Q: What does r²SCANh give for LiAg7Ge4Se4S8 (space group P1)?
A: The V/N is 23.2 A^3/atom.

Q: What does r²SCAN+rVV10 give for TbBr (space group R-3m)?
A: The V/N is 30.2 A^3/atom.

Q: What does r²SCANh give for HfZr5N5 (space group C2/m)?
A: The V/N is 13.0 A^3/atom.

Task: estimate the r²SCAN result for orthorhombic PtSi (space group Pnma).
Answer: V/N 15.1 A^3/atom
Experimentally, PtSi (Pnma) has a volume of 14.79 Å³/atom (diffraction).

Task: estimate the r²SCAN+rVV10 result for Sc6In3O2 (space group I4/mmm).
Answer: V/N 20.0 A^3/atom

Q: What does r²SCAN give for A15 Mo3Sn (space group Pm-3n)?
A: The V/N is 16.5 A^3/atom.

Task: estimate the r²SCAN result for Ce2Ni3Ga5 (space group Ibam).
Answer: V/N 17.2 A^3/atom

Q: What does r²SCAN+U give for La3Cu28NbO48 (space group P1)?
A: The V/N is 9.7 A^3/atom.

Q: What does r²SCAN give for Dy2Ho2Ir3 (space group I2_13) (non-spin-polarized)?
A: The V/N is 21.9 A^3/atom.

Task: estimate the HSE06 result for Al7Ge8SbO28 (space group P1).
Answer: V/N 11.7 A^3/atom

Task: estimate the HSE06+D3 result for Ag2BeSnS4 (space group I-4).
Answer: V/N 20.4 A^3/atom

Task: estimate the r²SCAN result for PrNiZn (space group P-62m).
Answer: V/N 19.3 A^3/atom

Q: What does HSE06+D3 give for TlAuBr3 (space group Cmc2_1)?
A: The V/N is 31.6 A^3/atom.

Task: estimate the r²SCAN result for Ta4AlGe (space group I422).
Answer: V/N 16.8 A^3/atom

Q: What does r²SCAN give for Y16C28O (space group P1) (non-spin-polarized)?
A: The V/N is 14.3 A^3/atom.

Task: estimate the HSE06 result for Y2Ti2O5S2 (space group I4/mmm).
Answer: V/N 14.7 A^3/atom